Computed values

* YLaSiGeO7 [P1], ε_biax = +2.4% in the (010) plane: DFT (PBE) me* 0.50 m_0
* SiC [P63/mmc]: TPSS DOS near EF (about ±0.2 eV) 0.105 states/eV per atom
* RhIn3 [P42/mnm]: DFT (LDA) a 6.929 angstrom, lattice parameter c 7.051 angstrom, density 8.778 g/cm³, average nearest-neighbor distance ⟨dNN⟩ 2.626 angstrom [experimental value: a = 6.983, c = 7.111 Å (single crystal, single-crystal XRD)]
* PdPb2 [I4/mcm], ε_biax = +1.5% in the (001) plane: DFT (r2SCAN) ε⊥ (normal to the (001) plane) -1.358 %